HfSe2 in P63/mmc
functional: LDA
shear modulus (VRH average): 17.73 GPa
Hill Young's modulus E$_{H}$: 47.19 GPa
ν$_{H}$: 0.330

Zr2CoAsP in P63/mmc
functional: PBE
formation enthalpy: -1.05 eV per atom

ZrGeO4 in Cmmm
functional: vdW-DF-cx
m$_{h}$* (harmonic average over directions): 1.687 mₑ

orthorhombic K$_{2}$CuSb in Cmcm, No. 63
functional: PBE
electron effective mass m*: 0.42 mₑ

Li2NbBiSe6 in R-3
functional: PBE
remark: doubtful: it includes the strain energy of another functional's geometry
formation enthalpy: -0.49 eV per atom

palladium
functional: PBEsol
cell length a: 3.879 Å
calculated density: 12.12 g cm⁻³
average nearest-neighbor distance: 2.743 Å
observed: a = 3.891 Å, density 11.995 g/cm³ (293 K, X-ray)

trigonal WNiAl$_{10}$ in P312, No. 149
functional: PBEsol
calculated density: 4.742 g cm⁻³
average nearest-neighbor distance: 2.727 Å
cell length a: 4.829 Å
cell parameter along the c axis: 8.883 Å
Ni-site bond length averaged over the 12 nearest neighbours: 2.749 Å

AsSbSeTe2, sheet
functional: PBE
average nearest-neighbor distance: 2.907 Å
thickness excluding van der Waals radii: 6.869 Å
cell length a: 4.108 Å
As-site bond length averaged over the 6 nearest neighbours: 2.868 Å

Rb2KVF6 in Fm-3m
functional: r2SCAN
DOS near E$_{F}$ (about ±0.2 eV): 0.758 states/eV per atom
spin polarization P close to the Fermi level: 100 %
maximum site-projected spin moment: 1.872 μB

hexagonal cobalt monosilicide in P6$_{3}$/mmc, No. 194
functional: RPBE
calculated bandgap: 0.00 eV

hexagonal ordered YGa$_{0.5}$Al$_{0.5}$O$_{3}$ in P$\bar{6}$m2, No. 187
functional: RPBE
electron effective mass m*: 0.47 mₑ

tetragonal AgLi$_{3}$H$_{8}$N$_{4}$ in I$\bar{4}$, No. 82
functional: AM05
remark: doubtful
m$_{h}$* (harmonic average over directions): 2.507 mₑ

ZrMoN2 in P-3m1, +3% biaxial strain in the (11-20) plane
functional: PBEsol
cell length a: 2.987 Å
cell parameter along the c axis: 5.982 Å
calculated density: 7.932 g cm⁻³
average nearest-neighbor distance: 2.233 Å
minimum distance from Mo to its nearest neighbors: 2.202 Å
longest Mo–X distance (X = first-shell neighbor): 2.212 Å

TaW3S2Se6 in Pm
functional: LDA
DOS near E$_{F}$ (about ±0.4 eV): 0.259 states/eV per atom

monoclinic IrNi$_{3}$Si$_{4}$ in Pm, No. 6, -2% isotropic strain within the (100) plane
functional: PBE
DOS near E$_{F}$ (about ±0.2 eV): 0.282 states/eV per atom
⟨σ$_{∥}$⟩ (tension positive): -5.096 GPa

Mg3GaAs in Pm-3m
functional: RPBE
DOS near E$_{F}$ (about ±0.2 eV): 0.604 states/eV per atom
shear modulus (VRH average): 12.51 GPa
Hill Young's modulus E$_{H}$: 33.30 GPa
C$_{11}$: 67.64 GPa
C$_{12}$: 15.51 GPa
C$_{44}$: 7.28 GPa